Simulation summary

Calculations on Cu2GaAlO4 [No. 12] (-1% biaxial strain in the (001) plane) with PBE yield an atomic volume of 10.7 Å³ per atom.
With PBE+D3(BJ), we obtain for Hf3TiTe8 [No. 10] (-1.5% biaxial strain in the (001) plane) a near-Fermi-level density of states (DOS, window half-width ≈ 0.4 eV) of 0.348 states/eV per atom, a strain energy of 4.095 meV/atom and a mean in-plane normal stress in the tension-positive convention of -1.478 GPa.
With PBEsol, we obtain for Mg10ZnAs [No. 38] a ΔE_f of -0.03 eV per atom.
Calculations on CsCu2Br3 [Cmcm] with r2SCAN yield a calculated band gap of 2.16 eV. When CsCu2Br3 (Cmcm) is measured, the optical gap is 3.89 eV (powder, photoluminescence excitation peak at room temperature).
With PBE, we obtain for GeZrO4 [No. 11] an atomic volume of 12.0 Å³ per atom. Measurements on GeZrO4 (I41/a) find a volume of 10.41 Å³/atom (diffraction).
Calculations on BAlAsSb [Pmm2] with MACE-MPA-0 (machine-learned potential) (remark: doubtful: it relaxed to a cell whose proportions differ from the given one's by over 8%) yield a polycrystalline shear modulus in the Voigt-Reuss-Hill approximation of 28.72 GPa and an E_VRH of 76.86 GPa.
With PBE, we obtain for CuAu3 [Pm-3m] a polycrystalline shear modulus in the Voigt-Reuss-Hill approximation of 26.79 GPa, an E_VRH of 75.29 GPa, a stiffness matrix element C11 of 150.2 GPa, a stiffness matrix element C12 of 123.3 GPa, a stiffness matrix element C44 of 42.37 GPa and a Hill-averaged Poisson ratio of 0.405.
With PBEsol, we obtain for TiNbSi2 [Cmmm] (+1.2% biaxial strain in the (001) plane) a maximum first-shell bond length around silicon of 2.964 Å and a strain component in the direction normal to (001) of -1.110 %.
Calculations on 3R-TaS2 [No. 160] with PBE+D3(BJ) yield a near-Fermi-level density of states (DOS, window half-width ≈ 0.2 eV) of 0.728 states/eV per atom, an average Fermi velocity of 2.789 10⁵ m/s, a polycrystalline shear modulus in the Voigt-Reuss-Hill approximation of 35.66 GPa, an E_VRH of 88.79 GPa, a stiffness matrix element C11 of 206.1 GPa and a stiffness matrix element C12 of 66.93 GPa.
Calculations on TaMoS4 [No. 6] with optB88-vdW yield a near-Fermi-level density of states (DOS, window half-width ≈ 0.2 eV) of 0.441 states/eV per atom.
With RPBE+D3, we obtain for CuInO2 [P3m1] (at 4 GPa) a near-Fermi-level density of states (DOS, window half-width ≈ 0.2 eV) of 0.423 states/eV per atom and an average Fermi velocity of 1.936 10⁵ m/s.
With PBE, we obtain for 2H-CuGaO2 [P63/mmc] (+2% biaxial strain in the (0001) plane) a strain energy of 6.601 meV/atom and a mean in-plane normal stress in the tension-positive convention of 4.751 GPa.